Computed values

We ran HSE06 hybrid DFT on HgSn(BO₃)₂ in R3̄, rhombohedral and found that its lattice thermal conductivity along a at 300 K by the Boltzmann equation in HSE06 is 6.89 W/(m K), its lattice thermal conductivity along b at 300 K by the Boltzmann equation in HSE06 is 6.89 W/(m K), its lattice thermal conductivity along c at 300 K by the Boltzmann equation in HSE06 is 3.90 W/(m K), its free path beyond which half of the heat is carried at 300 K by the Boltzmann equation in HSE06 is 18.7 nm, its mean lattice thermal conductivity with one isotope of each element at 300 K by the Boltzmann equation in HSE06 is 5.99 W/(m K) and its share of the heat-carrying phonons' scattering that is by four-phonon collisions at 300 K by the Boltzmann equation in HSE06 is 9.7 %.
When zinc-blende AlAs is calculated with HSE06 hybrid DFT, the lattice thermal conductivity along a at 300 K by the Boltzmann equation in HSE06 is 98.08 W/(m K), the lattice thermal conductivity along b at 300 K by the Boltzmann equation in HSE06 is 98.08 W/(m K), the lattice thermal conductivity along c at 300 K by the Boltzmann equation in HSE06 is 98.08 W/(m K), the free path beyond which half of the heat is carried at 300 K by the Boltzmann equation in HSE06 is 381.6 nm, the mean lattice thermal conductivity with one isotope of each element at 300 K by the Boltzmann equation in HSE06 is 98.08 W/(m K) and the share of the heat-carrying phonons' scattering that is by four-phonon collisions at 300 K by the Boltzmann equation in HSE06 is 17.0 %. As measured, it has a thermal conductivity of 84 W/(m K) (sphalerite, 300 K) and a thermal conductivity of 0.8 W/(cm K), or 80 W/(m K) (300 K).
We ran HSE06+D3 on Ge₂Te₃ in P3̄1m, trigonal (remark: without scattering by electrons) and found that its lattice thermal conductivity along a at 300 K by the Boltzmann equation in HSE06 is 2.13 W/(m K), its lattice thermal conductivity along b at 300 K by the Boltzmann equation in HSE06 is 2.13 W/(m K), its lattice thermal conductivity along c at 300 K by the Boltzmann equation in HSE06 is 1.54 W/(m K), its lattice thermal conductivity in its best direction at 300 K by the Boltzmann equation in HSE06 is 2.13 W/(m K) and its mean lattice thermal conductivity with one isotope of each element at 300 K by the Boltzmann equation in HSE06 is 1.95 W/(m K).
When Li₃TaO₄ in P2/c, monoclinic is calculated with HSE06 hybrid DFT, the lattice thermal conductivity along a at 300 K by the Boltzmann equation in HSE06 is 2.07 W/(m K), the lattice thermal conductivity along b at 300 K by the Boltzmann equation in HSE06 is 2.39 W/(m K), the lattice thermal conductivity along c at 300 K by the Boltzmann equation in HSE06 is 3.09 W/(m K), the free path beyond which half of the heat is carried at 300 K by the Boltzmann equation in HSE06 is 26.4 nm, the mean lattice thermal conductivity with one isotope of each element at 300 K by the Boltzmann equation in HSE06 is 2.54 W/(m K) and the share of the heat-carrying phonons' scattering that is by four-phonon collisions at 300 K by the Boltzmann equation in HSE06 is 8.6 %.
We ran HSE06 hybrid DFT on CoTa2O6 in P42/mnm (remark: without scattering by spins) and found that its lattice thermal conductivity along a at 300 K by the Boltzmann equation in HSE06 is 6.61 W/(m K), its lattice thermal conductivity along b at 300 K by the Boltzmann equation in HSE06 is 6.61 W/(m K), its lattice thermal conductivity along c at 300 K by the Boltzmann equation in HSE06 is 5.90 W/(m K), its mean lattice thermal conductivity with one isotope of each element at 300 K by the Boltzmann equation in HSE06 is 6.37 W/(m K) and its lattice thermal conductivity in its best direction at 300 K by the Boltzmann equation in HSE06 is 6.61 W/(m K).
When GdAlO₃ perovskite in Pnma, orthorhombic is calculated with HSE06 hybrid DFT (remark: without scattering by spins), the lattice thermal conductivity along a at 300 K by the Boltzmann equation in HSE06 is 8.58 W/(m K), the lattice thermal conductivity along b at 300 K by the Boltzmann equation in HSE06 is 10.30 W/(m K), the lattice thermal conductivity along c at 300 K by the Boltzmann equation in HSE06 is 10.97 W/(m K), the mean lattice thermal conductivity with one isotope of each element at 300 K by the Boltzmann equation in HSE06 is 10.03 W/(m K) and the lattice thermal conductivity in its best direction at 300 K by the Boltzmann equation in HSE06 is 10.97 W/(m K).
When wurtzite InP is calculated with HSE06 hybrid DFT, the lattice thermal conductivity along a at 300 K by the Boltzmann equation in HSE06 is 70.41 W/(m K), the lattice thermal conductivity along b at 300 K by the Boltzmann equation in HSE06 is 70.41 W/(m K), the lattice thermal conductivity along c at 300 K by the Boltzmann equation in HSE06 is 70.85 W/(m K), the free path beyond which half of the heat is carried at 300 K by the Boltzmann equation in HSE06 is 691.0 nm, the mean lattice thermal conductivity with one isotope of each element at 300 K by the Boltzmann equation in HSE06 is 71.04 W/(m K) and the share of the heat-carrying phonons' scattering that is by four-phonon collisions at 300 K by the Boltzmann equation in HSE06 is 30.1 %. Measurements on InP (F-43m) find a thermal conductivity of 68 W/(m K) (300 K, handbook value). Measurements on InP (zincblende, F-43m) find a thermal conductivity of 0.7 W/(cm K) (300 K).
We ran HSE06 hybrid DFT on Ag₂CdO₄ in I4₁/amd, tetragonal and found that its lattice thermal conductivity along a at 300 K by the Boltzmann equation in HSE06 is 22.63 W/(m K), its lattice thermal conductivity along b at 300 K by the Boltzmann equation in HSE06 is 22.63 W/(m K), its lattice thermal conductivity along c at 300 K by the Boltzmann equation in HSE06 is 2.52 W/(m K), its free path beyond which half of the heat is carried at 300 K by the Boltzmann equation in HSE06 is 41.2 nm, its mean lattice thermal conductivity with one isotope of each element at 300 K by the Boltzmann equation in HSE06 is 16.19 W/(m K) and its share of the heat-carrying phonons' scattering that is by four-phonon collisions at 300 K by the Boltzmann equation in HSE06 is 9.5 %.
When fergusonite GdNbO₄ is calculated with HSE06 hybrid DFT (remark: without scattering by spins), the lattice thermal conductivity along a at 300 K by the Boltzmann equation in HSE06 is 4.44 W/(m K), the lattice thermal conductivity along b at 300 K by the Boltzmann equation in HSE06 is 3.51 W/(m K), the lattice thermal conductivity along c at 300 K by the Boltzmann equation in HSE06 is 4.60 W/(m K), the mean lattice thermal conductivity with one isotope of each element at 300 K by the Boltzmann equation in HSE06 is 4.26 W/(m K) and the lattice thermal conductivity in its best direction at 300 K by the Boltzmann equation in HSE06 is 4.78 W/(m K).
We ran HSE06 hybrid DFT on Zn₄OTe₃ in P4̄3m, cubic and found that its lattice thermal conductivity along a at 300 K by the Boltzmann equation in HSE06 is 3.03 W/(m K), its lattice thermal conductivity along b at 300 K by the Boltzmann equation in HSE06 is 3.03 W/(m K), its lattice thermal conductivity along c at 300 K by the Boltzmann equation in HSE06 is 3.03 W/(m K), its free path beyond which half of the heat is carried at 300 K by the Boltzmann equation in HSE06 is 28.7 nm, its mean lattice thermal conductivity with one isotope of each element at 300 K by the Boltzmann equation in HSE06 is 3.09 W/(m K) and its share of the heat-carrying phonons' scattering that is by four-phonon collisions at 300 K by the Boltzmann equation in HSE06 is 18.4 %.
When GaAlSb2 in R3m is calculated with HSE06 hybrid DFT, the lattice thermal conductivity along a at 300 K by the Boltzmann equation in HSE06 is 44.12 W/(m K), the lattice thermal conductivity along b at 300 K by the Boltzmann equation in HSE06 is 44.12 W/(m K), the lattice thermal conductivity along c at 300 K by the Boltzmann equation in HSE06 is 41.80 W/(m K), the free path beyond which half of the heat is carried at 300 K by the Boltzmann equation in HSE06 is 1006.5 nm, the mean lattice thermal conductivity with one isotope of each element at 300 K by the Boltzmann equation in HSE06 is 44.32 W/(m K) and the share of the heat-carrying phonons' scattering that is by four-phonon collisions at 300 K by the Boltzmann equation in HSE06 is 17.0 %.
We ran HSE06 hybrid DFT on Sr3Ni2O5 in Immm and found that its lattice thermal conductivity along a at 300 K by the Boltzmann equation in HSE06 is 6.29 W/(m K), its lattice thermal conductivity along b at 300 K by the Boltzmann equation in HSE06 is 9.89 W/(m K), its lattice thermal conductivity along c at 300 K by the Boltzmann equation in HSE06 is 5.85 W/(m K), its free path beyond which half of the heat is carried at 300 K by the Boltzmann equation in HSE06 is 21.7 nm, its mean lattice thermal conductivity with one isotope of each element at 300 K by the Boltzmann equation in HSE06 is 7.40 W/(m K) and its share of the heat-carrying phonons' scattering that is by four-phonon collisions at 300 K by the Boltzmann equation in HSE06 is 7.2 %.
We ran HSE06 hybrid DFT on CaSc₂O₄ in Pnma, orthorhombic and found that its lattice thermal conductivity along a at 300 K by the Boltzmann equation in HSE06 is 4.74 W/(m K), its lattice thermal conductivity along b at 300 K by the Boltzmann equation in HSE06 is 10.93 W/(m K), its lattice thermal conductivity along c at 300 K by the Boltzmann equation in HSE06 is 4.61 W/(m K), its free path beyond which half of the heat is carried at 300 K by the Boltzmann equation in HSE06 is 19.0 nm, its mean lattice thermal conductivity with one isotope of each element at 300 K by the Boltzmann equation in HSE06 is 6.79 W/(m K) and its share of the heat-carrying phonons' scattering that is by four-phonon collisions at 300 K by the Boltzmann equation in HSE06 is 9.4 %.
We ran HSE06 hybrid DFT on Mg2GaAsN4 in Pmn21 and found that its lattice thermal conductivity along a at 300 K by the Boltzmann equation in HSE06 is 68.55 W/(m K), its lattice thermal conductivity along b at 300 K by the Boltzmann equation in HSE06 is 46.79 W/(m K), its lattice thermal conductivity along c at 300 K by the Boltzmann equation in HSE06 is 67.66 W/(m K), its free path beyond which half of the heat is carried at 300 K by the Boltzmann equation in HSE06 is 293.8 nm, its mean lattice thermal conductivity with one isotope of each element at 300 K by the Boltzmann equation in HSE06 is 63.10 W/(m K) and its share of the heat-carrying phonons' scattering that is by four-phonon collisions at 300 K by the Boltzmann equation in HSE06 is 2.1 %.
When Zn₂SiS₄ in I4̄2m, tetragonal is calculated with HSE06 hybrid DFT, the lattice thermal conductivity along a at 300 K by the Boltzmann equation in HSE06 is 11.60 W/(m K), the lattice thermal conductivity along b at 300 K by the Boltzmann equation in HSE06 is 11.60 W/(m K), the lattice thermal conductivity along c at 300 K by the Boltzmann equation in HSE06 is 16.43 W/(m K), the free path beyond which half of the heat is carried at 300 K by the Boltzmann equation in HSE06 is 169.9 nm, the mean lattice thermal conductivity with one isotope of each element at 300 K by the Boltzmann equation in HSE06 is 13.80 W/(m K) and the share of the heat-carrying phonons' scattering that is by four-phonon collisions at 300 K by the Boltzmann equation in HSE06 is 10.9 %.
We ran HSE06 hybrid DFT on Ca2Al2O5 in Ima2 and found that its lattice thermal conductivity along a at 300 K by the Boltzmann equation in HSE06 is 4.52 W/(m K), its lattice thermal conductivity along b at 300 K by the Boltzmann equation in HSE06 is 5.29 W/(m K), its lattice thermal conductivity along c at 300 K by the Boltzmann equation in HSE06 is 6.07 W/(m K), its free path beyond which half of the heat is carried at 300 K by the Boltzmann equation in HSE06 is 30.8 nm, its mean lattice thermal conductivity with one isotope of each element at 300 K by the Boltzmann equation in HSE06 is 5.30 W/(m K) and its share of the heat-carrying phonons' scattering that is by four-phonon collisions at 300 K by the Boltzmann equation in HSE06 is 9.2 %.
We ran HSE06 hybrid DFT on Ag₂BeGeO₄ in I4̄, tetragonal and found that its lattice thermal conductivity along a at 300 K by the Boltzmann equation in HSE06 is 2.41 W/(m K), its lattice thermal conductivity along b at 300 K by the Boltzmann equation in HSE06 is 2.41 W/(m K), its lattice thermal conductivity along c at 300 K by the Boltzmann equation in HSE06 is 1.74 W/(m K), its free path beyond which half of the heat is carried at 300 K by the Boltzmann equation in HSE06 is 16.3 nm, its mean lattice thermal conductivity with one isotope of each element at 300 K by the Boltzmann equation in HSE06 is 2.19 W/(m K) and its share of the heat-carrying phonons' scattering that is by four-phonon collisions at 300 K by the Boltzmann equation in HSE06 is 30.7 %.
We ran HSE06 hybrid DFT on Ga₃AlP₄ in I4̄2m, tetragonal and found that its lattice thermal conductivity along a at 300 K by the Boltzmann equation in HSE06 is 57.99 W/(m K), its lattice thermal conductivity along b at 300 K by the Boltzmann equation in HSE06 is 57.99 W/(m K), its lattice thermal conductivity along c at 300 K by the Boltzmann equation in HSE06 is 58.77 W/(m K), its free path beyond which half of the heat is carried at 300 K by the Boltzmann equation in HSE06 is 826.9 nm, its mean lattice thermal conductivity with one isotope of each element at 300 K by the Boltzmann equation in HSE06 is 59.93 W/(m K) and its share of the heat-carrying phonons' scattering that is by four-phonon collisions at 300 K by the Boltzmann equation in HSE06 is 8.0 %.
We ran HSE06 hybrid DFT on RbMoSbO6 in Ima2 and found that its lattice thermal conductivity along a at 300 K by the Boltzmann equation in HSE06 is 2.94 W/(m K), its lattice thermal conductivity along b at 300 K by the Boltzmann equation in HSE06 is 2.43 W/(m K), its lattice thermal conductivity along c at 300 K by the Boltzmann equation in HSE06 is 1.65 W/(m K), its free path beyond which half of the heat is carried at 300 K by the Boltzmann equation in HSE06 is 8.3 nm, its mean lattice thermal conductivity with one isotope of each element at 300 K by the Boltzmann equation in HSE06 is 2.35 W/(m K) and its share of the heat-carrying phonons' scattering that is by four-phonon collisions at 300 K by the Boltzmann equation in HSE06 is 9.5 %.
When La2SiO5 in P21/c is calculated with HSE06 hybrid DFT, the lattice thermal conductivity along a at 300 K by the Boltzmann equation in HSE06 is 2.97 W/(m K), the lattice thermal conductivity along b at 300 K by the Boltzmann equation in HSE06 is 2.54 W/(m K), the lattice thermal conductivity along c at 300 K by the Boltzmann equation in HSE06 is 3.32 W/(m K), the free path beyond which half of the heat is carried at 300 K by the Boltzmann equation in HSE06 is 32.6 nm, the mean lattice thermal conductivity with one isotope of each element at 300 K by the Boltzmann equation in HSE06 is 2.99 W/(m K) and the share of the heat-carrying phonons' scattering that is by four-phonon collisions at 300 K by the Boltzmann equation in HSE06 is 4.5 %.
When Sr₂CuF₆ in Cmce, orthorhombic is calculated with HSE06 hybrid DFT (remark: without scattering by spins), the lattice thermal conductivity along a at 300 K by the Boltzmann equation in HSE06 is 2.43 W/(m K), the lattice thermal conductivity along b at 300 K by the Boltzmann equation in HSE06 is 2.67 W/(m K), the lattice thermal conductivity along c at 300 K by the Boltzmann equation in HSE06 is 2.53 W/(m K), the mean lattice thermal conductivity with one isotope of each element at 300 K by the Boltzmann equation in HSE06 is 2.54 W/(m K) and the lattice thermal conductivity in its best direction at 300 K by the Boltzmann equation in HSE06 is 2.67 W/(m K).
We ran HSE06 hybrid DFT on BaWN₃ in P2₁/c, monoclinic and found that its lattice thermal conductivity along a at 300 K by the Boltzmann equation in HSE06 is 2.12 W/(m K), its lattice thermal conductivity along b at 300 K by the Boltzmann equation in HSE06 is 3.09 W/(m K), its lattice thermal conductivity along c at 300 K by the Boltzmann equation in HSE06 is 1.55 W/(m K), its free path beyond which half of the heat is carried at 300 K by the Boltzmann equation in HSE06 is 12.5 nm, its mean lattice thermal conductivity with one isotope of each element at 300 K by the Boltzmann equation in HSE06 is 2.49 W/(m K) and its share of the heat-carrying phonons' scattering that is by four-phonon collisions at 300 K by the Boltzmann equation in HSE06 is 10.0 %.
When Zn₄BeS₅ in I4̄m2, tetragonal is calculated with HSE06 hybrid DFT, the lattice thermal conductivity along a at 300 K by the Boltzmann equation in HSE06 is 21.10 W/(m K), the lattice thermal conductivity along b at 300 K by the Boltzmann equation in HSE06 is 21.10 W/(m K), the lattice thermal conductivity along c at 300 K by the Boltzmann equation in HSE06 is 15.47 W/(m K), the free path beyond which half of the heat is carried at 300 K by the Boltzmann equation in HSE06 is 252.9 nm, the mean lattice thermal conductivity with one isotope of each element at 300 K by the Boltzmann equation in HSE06 is 20.27 W/(m K) and the share of the heat-carrying phonons' scattering that is by four-phonon collisions at 300 K by the Boltzmann equation in HSE06 is 12.0 %.
We ran HSE06 hybrid DFT on Sr₂Sc₂Ge₂O in I4/mmm, tetragonal (remark: without scattering by electrons; metallic, and in good metals electrons carry most of the heat; the lattice part leaves out scattering by electrons, so may be too high) and found that its lattice thermal conductivity along a at 300 K by the Boltzmann equation in HSE06 is 8.62 W/(m K), its lattice thermal conductivity along b at 300 K by the Boltzmann equation in HSE06 is 8.62 W/(m K), its lattice thermal conductivity along c at 300 K by the Boltzmann equation in HSE06 is 2.58 W/(m K), its mean lattice thermal conductivity with one isotope of each element at 300 K by the Boltzmann equation in HSE06 is 6.74 W/(m K) and its lattice thermal conductivity in its best direction at 300 K by the Boltzmann equation in HSE06 is 8.62 W/(m K).